We ran r²SCAN+rVV10 on monoclinic Pb6Se5 (No. 12) and found that its net spin moment is 0.00 μB per atom.
We ran full matrix elements in PBEsol, on HSE06's bands on tetragonal MgAl2Te4 (No. 82) and found that its mobility of holes computed using the full matrix elements is 49 cm2/V·s.
We ran G0W0 from PBEsol on rhombohedral ZrNb3C4 (No. 166) (start: PBEsol) and found that its τ_e at 2 eV (G₀W₀, PBEsol starting point) is 7.5 fs, its electron inelastic mean free path at 2 eV (G0W0 on top of PBEsol) is 3.3 nm, its hole lifetime at 2 eV (G0W0 on PBEsol) is 12.0 fs, its hole λ_inel (2 eV, G₀W₀ on PBEsol) is 8.1 nm and its electron inelastic mean free path at 5 eV (G0W0 on top of PBEsol) is 1.45 nm.
We ran HSE on CdTe (R3m) and found that its net spin moment is 0.00 μB per atom.
We ran r²SCAN on cubic Pd3CdH (No. 221) and found that its bulk modulus B_0 is 156 GPa.
When the (001) surface of Cs2AgNbTe4 (Fddd) is calculated with r²SCAN+rVV10, the specific surface energy is 0.17 J m-2.
When SmNbB4 (Cmmm) is calculated with r²SCAN, the volume is 11.4 Å³ per atom.
When tetragonal Ti2TaGe2 (No. 127) is calculated with r²SCAN, the ρ_calc is 8.75 g cm⁻³, the E_compound − E_competing phases is -1 meV/atom, the crystal binding energy relative to isolated atoms is 5.66 eV/atom and the DOS at the Fermi level is 0.43 per eV per atom.
We ran r²SCAN on B20 MnSi (No. 198) and found that its maximum local moment m_max is 2.19 Bohr magnetons, its net magnetization is 1.00 T, its magnitude of the spin polarization at the Fermi level is 67 % and its energy change from FM to the most stable non-FM ordering is 59 meV per magnetic atom. In experiments on it, the ordered moment is 0.4 μB (cubic B20, for Mn, 0 K) and the saturation magnetisation is 0.188 T (field-induced saturation, low temperature).
When spinel Ni2GeO4 is calculated with HSE06, on the structure from r²SCAN+U, the optical permittivity ε_opt is 4.12.
When orthorhombic Na3AgO2 (No. 72) is calculated with r²SCAN+rVV10, the volume is 14.2 Å³ per atom. In experiments on it, the volume is 14.74 Å³/atom (diffraction).
When tetragonal FeCo2 (No. 139) is calculated with r²SCAN, the maximum local moment m_max is 2.99 Bohr magnetons, the net magnetization is 2.27 T, the magnitude of the spin polarization at the Fermi level is 57 % and the energy change from FM to the most stable non-FM ordering is 239 meV per magnetic atom.